CsRbTe3 (cesium rubidium telluride) (Cc, #9) by PBEsol => unit-cell parameter a 8.397 Å, b 11.78 Å, c 8.264 Å
rhombohedral LaGaO3 (R-3c), Ta substituting for La, 1 in 8 by r2SCAN => unit-cell parameter a 5.512 Å, c 13.41 Å, mean distance between the dopant and its 3 nearest neighbours 2.164 Å, change in cell volume per atom -0.280 %
intermetallic Pd2Bi (P-62m, #189), Ni on the Pd site (NiPd) (13-fold site), 1 of 18 replaced by r2SCAN => unit-cell parameter a 7.683 Å, c 3.292 Å, mean distance between the dopant and its 13 nearest neighbours 3.027 Å, change in cell volume per atom -0.586 %
In6GaP7 (indium gallium phosphide) (R3, #146), Sb on the P site (SbP) (site 3 of 3), 1 of 14 replaced by r2SCAN => unit-cell parameter a 11.00 Å, c 10.21 Å, mean distance between the dopant and its 4 nearest neighbours 2.727 Å, change in cell volume per atom 2.387 %
K4H3Cl (Cmmm) by r2SCAN => unit-cell parameter a 8.319 Å, b 11.76 Å, c 4.147 Å
chalcopyrite CuGaS2 (I-42d, #122), Zn on the Ga site (ZnGa), 1 of 8 replaced by r2SCAN => unit-cell parameter a 5.304 Å, c 10.57 Å, mean distance between the dopant and its 4 nearest neighbours 2.318 Å, change in cell volume per atom -0.033 %
Ga2AlNP2 (Cm), In substituting for Ga (site 1 of 4), 1 in 12 by r2SCAN => unit-cell parameter a 12.36 Å, b 3.643 Å, c 10.31 Å, mean distance between the dopant and its 4 nearest neighbours 2.461 Å, change in cell volume per atom 1.496 %
Al2BP2As (P3m1, #156), Sb on the As site (SbAs) (next to 4 Al), 1 of 8 replaced by r2SCAN => unit-cell parameter a 3.723 Å, c 18.60 Å, mean distance between the dopant and its 4 nearest neighbours 2.513 Å, change in cell volume per atom 1.251 %
Sn2Ge11Si3 (Pm, #6), C on the Ge site (CGe) (site 7 of 11), 1 of 22 replaced by r2SCAN => unit-cell parameter a 6.982 Å, b 4.000 Å, c 13.28 Å, mean distance between the dopant and its 4 nearest neighbours 2.140 Å, change in cell volume per atom -3.701 %
intermetallic Au5In5Sn2Bi3 (R3m, #160), Pt on the Au site (PtAu) (next to 3 Bi, 2 In and 3 Sn), 20% Pt-doped by r2SCAN => unit-cell parameter a 4.649 Å, c 60.74 Å, mean distance between the dopant and its 8 nearest neighbours 2.876 Å, change in cell volume per atom -1.963 %
Cd3Hg2Se2Te3 (Cm, #8) by r2SCAN => unit-cell parameter a 15.02 Å, b 4.544 Å, c 11.07 Å
Sr3Ni4Sb4 (strontium nickel antimonide) (I-42m, #121), Ca on the Sr site (CaSr), 1 of 9 replaced by r2SCAN => unit-cell parameter a 7.950 Å, c 7.838 Å, mean distance between the dopant and its 8 nearest neighbours 3.181 Å, change in cell volume per atom -0.811 %
β-Y2Si2O7 (C2/m), V substituting for Si, 1 in 6 by HSE06 => unit-cell parameter a 6.858 Å, b 9.025 Å, c 4.808 Å, mean distance between the dopant and its 4 nearest neighbours 1.771 Å, change in cell volume per atom 1.757 %
fergusonite LuNbO4 (C2/c, #15), Na on the Nb site (NaNb), 1 of 4 replaced by HSE06 => unit-cell parameter a 7.633 Å, b 11.05 Å, c 5.320 Å, mean distance between the dopant and its 4 nearest neighbours 2.225 Å, change in cell volume per atom 3.958 %
Li5PbNb2O8 (lithium lead niobium oxide) (P2, #3), small pair separation by r2SCAN => unit-cell parameter a 6.467 Å, b 6.084 Å, c 9.206 Å
TiSe5 (titanium selenide) (Cmcm, #63) by r²SCAN+D3(BJ) => unit-cell parameter a 3.562 Å, b 13.42 Å, c 12.14 Å
intermetallic Ta3W2Mo3 (R-3m, #166), Nb on the Ta site (NbTa), 1 of 12 replaced by r2SCAN => unit-cell parameter a 9.069 Å, c 5.535 Å, mean distance between the dopant and its 8 nearest neighbours 2.771 Å, change in cell volume per atom 0.018 %
intermetallic Cr5Al (P4/mmm, #123) by r2SCAN (remark: doubtful) => unit-cell parameter a 2.982 Å, c 8.919 Å, mass density 6.009 g/cm³, mean nearest-neighbour distance 2.557 Å, shortest interatomic distance 2.534 Å
ZrPd3Ge3Si (Pm, #6) by r2SCAN => unit-cell parameter a 6.004 Å, b 3.298 Å, c 6.786 Å
Ga6Al2P7Sb (P1), Mg substituting for Al (next to 2 P and 2 Sb), 1 in 4 by r2SCAN => unit-cell parameter a 3.865 Å, b 8.832 Å, c 10.45 Å, mean distance between the dopant and its 4 nearest neighbours 2.588 Å, change in cell volume per atom 0.418 %
WB2 (R-3m) by r2SCAN => unit-cell parameter a 2.928 Å, c 11.56 Å, mass density 11.92 g/cm³, mean nearest-neighbour distance 1.955 Å, shortest interatomic distance 1.808 Å [experimental value: WB2 (phase not stated): density = 13 g/cm³]
In3AlPAs3 (Pm, #6), Cd on the Al site (CdAl), 1 of 4 replaced by r2SCAN => unit-cell parameter a 7.294 Å, b 4.220 Å, c 7.321 Å, mean distance between the dopant and its 4 nearest neighbours 2.628 Å, change in cell volume per atom 1.153 %
Ga3AlN2P2 (Amm2, #38), Hg on the Al site (HgAl), 1 of 4 replaced by r2SCAN => unit-cell parameter a 3.550 Å, b 6.928 Å, c 10.13 Å, mean distance between the dopant and its 2 nearest neighbours 2.373 Å, change in cell volume per atom 1.848 %
Y3CTe (Cmcm, #63) by PBEsol => unit-cell parameter a 3.815 Å, b 12.30 Å, c 9.625 Å
intermetallic HfCoSn (P-62c, #190) by PBEsol => unit-cell parameter a 7.029 Å, c 7.054 Å [experimental value: a = 7.131, c = 7.054 Å (single crystal, single-crystal X-ray diffraction)]
NbMo3Se6Te2 (P1), Br substituting for Te (next to 1 Mo and 2 Nb), 1 in 4 by r²SCAN+D3(BJ) => unit-cell parameter a 3.371 Å, b 5.841 Å, c 13.77 Å, mean distance between the dopant and its 3 nearest neighbours 2.639 Å, change in cell volume per atom -1.029 %
In3Ga3N2As4 (Cm, #8), P on the N site (PN), 1 of 6 replaced by r2SCAN => unit-cell parameter a 6.802 Å, b 11.82 Å, c 6.774 Å, mean distance between the dopant and the closest atom 2.331 Å, change in cell volume per atom 2.877 %
intermetallic V2CrCo (P4/mmm, #123), Cu on the Co site (Cu_Co), 1 of 8 replaced by PBEsol => unit-cell parameter a 2.882 Å, c 5.655 Å, mean distance between the dopant and its 8 nearest neighbours 2.516 Å, change in cell volume per atom 0.402 %
intermetallic Mo5Ir4Rh (P4/mmm, #123) by r2SCAN => unit-cell parameter a 2.748 Å, c 19.48 Å, mass density 15.26 g/cm³, mean nearest-neighbour distance 2.747 Å, shortest interatomic distance 2.746 Å
LiTaF6 (lithium tantalum fluoride) (R-3, #148), Zn on the Li site (ZnLi), 1 of 4 replaced by r2SCAN => unit-cell parameter a 5.110 Å, c 13.80 Å, mean distance between the dopant and its 6 nearest neighbours 2.017 Å, change in cell volume per atom 0.795 %
Ta6Ga5 (P63/mmc), Cd substituting for Ga (next to 8 Ta), 1 in 20 by r2SCAN => unit-cell parameter a 8.907 Å, c 5.466 Å, mean distance between the dopant and its 8 nearest neighbours 2.847 Å, change in cell volume per atom 0.720 %
Ti2Zr2MoC5 (titanium zirconium molybdenum carbide) (R3m, #160), Lu on the Zr site (LuZr) (site 1 of 2), 1 of 8 replaced by r2SCAN => unit-cell parameter a 3.174 Å, c 38.95 Å, mean distance between the dopant and its 6 nearest neighbours 2.336 Å, change in cell volume per atom 0.299 %